Computed values

Compound, Symmetry, System, Theory, Remark, Result, measured
C2DyMo, Pnma, -, r2SCAN meta-GGA, -, mass per unit volume 9.05 g cm⁻³; energy relative to competing phases 21 meV/atom; DOS at E_F 0.34 per eV per atom, -
CdMg2S3, Cc, -, r²SCAN+rVV10, -, mass per unit volume 3.06 g cm⁻³; energy relative to competing phases 39 meV/atom; atomisation energy per atom 3.72 eV atom⁻¹, -
Na2Ti3O7 (sodium trititanate), P21/m, -, r2SCAN meta-GGA, -, highest principal lattice thermal conductivity (LTC) at 300 K from an r2SCAN phonon BTE calculation 2.84 W/m·K, -
InPt7, Fm-3m, -, r2SCAN meta-GGA, -, mean atomic volume 15.7 Å^3/atom, -
F10RbSm3, Fm-3m, -, HSE06 hybrid DFT, 4f levels left out, calculated direct gap E_g^dir 9.00 eV; calculated energy gap including spin-orbit interaction 8.99 eV, -
SrTa2O6, Pnma, (201) surface, r2SCAN meta-GGA, -, ionization potential 6.00 eV, -
orthorhombic indium monosulfide, Pnnm, -, vdW-DF-cx, -, mean atomic volume 22.9 Å^3/atom, volume 23.29 Å³/atom (diffraction)
SrC4H4O6·H2O, P21, -, r²SCAN+rVV10, -, formation energy from the elements -1.23 eV atom⁻¹, -
CdSnGeAsP, P1, (001) surface, r2SCAN meta-GGA, -, surface energy 0.57 J m-2, -
zircon-type ScVO4, I41/amd, -, r2SCAN meta-GGA, -, static dielectric constant κ 17.6, -
Hf4ZrN4, I4/m, -, r2SCAN meta-GGA, -, bulk modulus B_0 238 GPa, -
InS3Si, P-31m, -, r²SCAN's bands fitted to HSE06's (with spin-orbit coupling), -, E_g used (HSE06+SOC) 2.23 eV, -
Nb3Ti5, P4/mmm, -, r2SCAN meta-GGA, -, mass per unit volume 6.06 g cm⁻³; energy relative to competing phases 73 meV/atom; atomisation energy per atom 5.27 eV atom⁻¹; DOS at E_F 1.21 per eV per atom, -
orthorhombic silicon diarsenide, Pbam, -, r²SCAN+rVV10, -, highest principal lattice thermal conductivity (LTC) at 300 K from an r2SCAN phonon BTE calculation 42.80 W/m·K, -
CdMoN2, P63/mmc, -, r2SCAN meta-GGA, -, G 88 GPa; Young's modulus E 233 GPa, -
Ti2NiB2, Cmmm, -, r²SCAN+rVV10, -, ratio of the two largest principal plasma energies (smaller/larger) 0.90; solar absorptance α_s (flat surface) 46 %; visible light transmission (VLT) at 10 nm film thickness 22 %; LSPR quality factor −ε′/ε″ (λ = 633 nm) 0.00; reflectance R at λ = 633 nm 47 %; reflectivity difference ΔR between polarisations at λ = 633 nm 17 points, -
MgCdSn2As4, I-4, (211) surface, r²SCAN+rVV10, -, surface energy 0.76 J m-2, -
Ba2O9Ta5, P4/mmm, -, "the Boltzmann equation for a metal (r²SCAN, scaled by Ziman's formula, with PBEsol's spin-orbit correction)", -, "phonon-limited resistivity at 77 K from the Ziman formula (r2SCAN, including any spin-orbit correction) 2.24 μΩ cm", -
Bi6O12W, R-3, -, r2SCAN meta-GGA, -, formation energy from the elements -1.54 eV atom⁻¹, -
AsSSe, C2/m, -, vdW-DF-cx, -, total magnetic moment per atom 0.00 μB/atom, -
inverse spinel magnesium gallate, Imma, -, "Kwant, on bands from HSE06 with spin-orbit coupling", or more, zero-bias tunneling resistance 5 log₁₀ of Ω cm², -
Al4MgSm, F-43m, -, r2SCAN meta-GGA, -, formation energy from the elements -0.25 eV atom⁻¹, -
O6PbTi2, P-31m, -, B3LYP, -, mean atomic volume 11.6 Å^3/atom, -
Ba2CaGe2N2, P21/m, (101) surface, r2SCAN meta-GGA, -, surface energy 0.69 J m-2, -
AlPtV, P63/mmc, (0001) surface, r2SCAN meta-GGA, -, surface energy 1.61 J m-2, -
HfO5Sc2, Pnma, -, r2SCAN meta-GGA, -, formation energy from the elements -3.71 eV atom⁻¹, -
GeLi2Se3, Cmc21, -, r2SCAN meta-GGA, -, bulk modulus B_0 31 GPa, -
Hf2NbTe2, I4/mmm, -, r²SCAN+rVV10, -, bulk modulus B_0 59 GPa, -
SnSr2, Pnma, -, Boltzmann equation in r²SCAN, -, "coherence fraction κ_C/(κ_P + κ_C) at 300 K from r2SCAN BTE calculations 11.88 %; r2SCAN Boltzmann-transport lattice thermal conductivity anisotropy (highest/lowest direction) at 300 K 1.06; smallest principal value of the lattice thermal conductivity tensor at 300 K from the Boltzmann transport equation with r²SCAN 1.02 W/m·K; ⟨Γ/ω⟩ (phonon BTE, r2SCAN, 300 K) 2.04 %; average lattice thermal conductivity at 300 K (r2SCAN) 1.06 W/m·K", -
GdFeO3-type BiO3Rh, -, -, HSE06 hybrid DFT, -, calculated direct gap E_g^dir 1.98 eV, -
MnSe (manganese selenide), P63mc, (0001) surface, r2SCAN meta-GGA, may be polar, surface energy 0.72 J m-2, -
AlSbTeZn, R3m, -, r²SCANh, -, high-frequency relative permittivity 8.56; lowest optical phonon frequency at Γ 49 cm⁻¹; ω_max(Γ) with LO–TO splitting 338 cm⁻¹, -